At the r2SCAN+D3(BJ) level, C₆H₂Cl₂O₄ [P2₁/c, No. 14] (pressurized to 1.5 GPa) shows a lowest optical phonon at the zone centre (negative if imaginary) of 76.27 cm⁻¹.
According to rigid-ion Morse (force field), Mg₆GeO₈ [Fm3̄m, No. 225] (-0.8% equibiaxial strain in (001)) has an energy relative to the unstrained cell of 1.091 meV/atom and a mean in-plane stress, positive in tension of -2.194 GPa.
According to r2SCAN-L, LaLuAl₂O₆ [P3̄m1, No. 164] has a calculated band gap of 3.61 eV.
Measurements on GdSn3 (Pm-3m) find a volume of 25.46 Å³/atom (diffraction). At the MACE-MPA-0 (machine-learned potential) level, AuCu3-type GdSn₃ (remark: not the ground state) shows a volume of 26.4 Å³/atom.
At the PBEsol level, Ta2TiWCo8 [P-4m2] (at 4 GPa) shows a density of states within about 0.4 eV of the Fermi level of 1.440 states/eV per atom, a spin polarisation near the Fermi level of -7.36 % and a largest spin moment on one atom of 0.250 μB.
At the RPA@PBEsol level, CoGa₂ [P4/mmm, No. 123] (remark: doubtful: it includes the strain energy of another functional's geometry) shows a formation energy of -0.24 eV/atom.
According to r²SCAN, Sc2VAsO8 [I-4] (+1% uniaxial strain along [001]) has an energy relative to the unstrained cell of 0.498 meV/atom and a uniaxial stress, positive in tension of 1.846 GPa.
At the HSE06 level, La₄Y₃AlO₁₂ [P1̄, No. 2] (-2.4% equibiaxial strain in (100)) shows a calculated smallest direct gap of 6.071 eV.
At the PET-MAD-S 1.6 (machine-learned potential) level, AgMg5 [I4/mcm] shows a volume of 22.5 Å³/atom.
According to LDA, Mo2Se [P-3m1] has a density of states within about 0.2 eV of the Fermi level of 0.827 states/eV per atom.
According to SevenNet-l3i5 (machine-learned potential), YLu2As3 [I4/mmm] has a bulk modulus of 80 GPa.
According to HSE06, strontium squarate [I4₁/amd, No. 141] has a calculated band gap of 5.62 eV.
According to PET-OMat-S (machine-learned potential), Zn₂Gd [Fd3̄m, No. 227] (+1% uniaxial strain parallel to [110]) has a volume of 19.7 Å³/atom.
According to PET-MAD-S 1.6 (machine-learned potential), PoCl₂ [Fm3̄m, No. 225] has a formation energy of -0.14 eV/atom.
As measured, CuAlS2 (I-42d) has a volume of 18.38 Å³/atom (diffraction). According to HSE06, chalcopyrite CuAlS2 [I-42d] has a volume of 18.6 Å³/atom.
At the HSE06 level, TiAl₄ [I4/m, No. 87] shows an elastic constant C33 of 158.6 GPa, an elastic constant C44 of 57.68 GPa and a Poisson's ratio (Hill average) of 0.325.
At the PET-MAD-S 1.6 (machine-learned potential) level, Ba₂Ag₄CuGe₃ [P4̄m2, No. 115] shows an elastic constant C44 of 16.25 GPa, a Poisson's ratio (Hill average) of 0.357, a longitudinal speed of sound in a polycrystal of 3.482 km/s, a transverse speed of sound in a polycrystal of 1.642 km/s and an elastic Debye temperature of 194.3 K.
At the PET-OMat-S (machine-learned potential) level, BaSrCr₄O₈ [P3̄1m, No. 162] (remark: without LO-TO splitting) shows a highest zone-center phonon frequency of 562 cm-1.
According to MACE-MPA-0+D3(BJ) (machine-learned potential), LaAuS₂ [Pc, No. 7] has a formation energy of -1.38 eV/atom.
At the LDA level, NbPt4S4Se6 [P3m1] (remark: doubtful: it includes the strain energy of another functional's geometry) shows a formation energy of -0.55 eV/atom.
According to MACE-MPA-0 (machine-learned potential), Fe₅Pt₄Ni₄ [I4/m, No. 87] has an elastic constant C44 of 118.7 GPa, a Poisson's ratio (Hill average) of 0.320, a longitudinal speed of sound in a polycrystal of 4.829 km/s, a transverse speed of sound in a polycrystal of 2.483 km/s and an elastic Debye temperature of 351.9 K.
At the PBEsol level, ZrNbMn₂ [I4₁/amd, No. 141] (collinear AFM, moments changing sign from one (001) plane to the next) shows a density of states within about 0.4 eV of the Fermi level of 0.890 states/eV per atom, a largest spin moment on one atom of 0.000 μB and an energy relative to the ferromagnetic start of 2.76 meV per Mn atom.
According to HSEsol, TiSnPt₂S₈ [C2/m, No. 12] has a calculated smallest direct gap of 1.411 eV.
At the PBEsol level, Y₃Ta₂N₅O₂ [I4/mmm, No. 139] shows a hole mass (harmonic mean over directions) of 0.161 m_e.
At the r²SCAN level, InAl4N2P3 [R3m] shows a volume of 17.2 Å³/atom.
At the HSE06 level, anticotunnite dimagnesium silicide shows a density of states within about 0.4 eV of the Fermi level of 0.129 states/eV per atom.
At the r2SCAN+D3(BJ) level, Nb2MoWSe8 [Pm] (+2% biaxial strain in the (001) plane, other dimensions held) shows a shortest distance from W to its first shell of neighbours of 2.551 Å and a longest distance from W to its first shell of neighbours of 2.562 Å.
At the r2SCAN+D3(BJ) level, nickel thiogallate [C2/m, No. 12] shows a largest spin moment on one atom of 1.352 μB.
According to HLE16, BaCdMnO₄ [Fmm2, No. 42] has a largest spin moment on one atom of 3.374 μB.
At the PBEsol level, HfZrTi₂Nb₄Ge₄ [Amm2, No. 38] (pressurized to 8 GPa) shows a density of states within about 0.4 eV of the Fermi level of 0.513 states/eV per atom.
Measurements on TiCu2Al (Fm-3m) find a volume of 13.66 Å³/atom (diffraction). At the HSE06 level, Heusler TiCu₂Al shows a volume of 13.5 Å³/atom.
At the PBEsol level, Ir₃CuZn₄ [Fmmm, No. 69] (remark: doubtful: it relaxed to a cell whose proportions differ from the given one's by over 8%) shows a density of states within about 0.4 eV of the Fermi level of 0.415 states/eV per atom.